Simulation summary

With DD-PBE0, we obtain for C12H10Cl2ZnN2O4 in P-1 (-3% uniaxial strain along [100]) a computed band gap of 4.98 eV.
With HSE, we obtain for Mg$_2$Ti$_3$O$_8$ in C2/m, No. 12 a computed band gap of 4.18 eV.
Measurements on unstrained Ba2ZnS3 (Pnma) find a band gap of 3.18 eV (powder, optical absorption spectrum). With GW (G0W0 from r2SCAN), we obtain for Ba$_2$ZnS$_3$ in Pnma, No. 62 (-0.8% biaxial strain parallel to (001)) a computed band gap of 3.27 eV.
With SG4, we obtain for Pt3Se4 in C2/m a computed band gap of 0.00 eV.
Calculations on YScSb in P4/nmm, No. 129 with r²SCAN yield a computed band gap of 0.00 eV.
Calculations on K$_3$VTe$_4$ in I$\bar{4}$3m, No. 217 with GGA-PBEsol yield a computed band gap of 0.48 eV.
With HSE, we obtain for Ba$_2$SrUO$_6$ in R$\bar{3}$, No. 148 a computed band gap of 4.21 eV.
Calculations on GeHfO$_3$ in R3m, No. 160 with QSGW yield a computed band gap of 6.01 eV.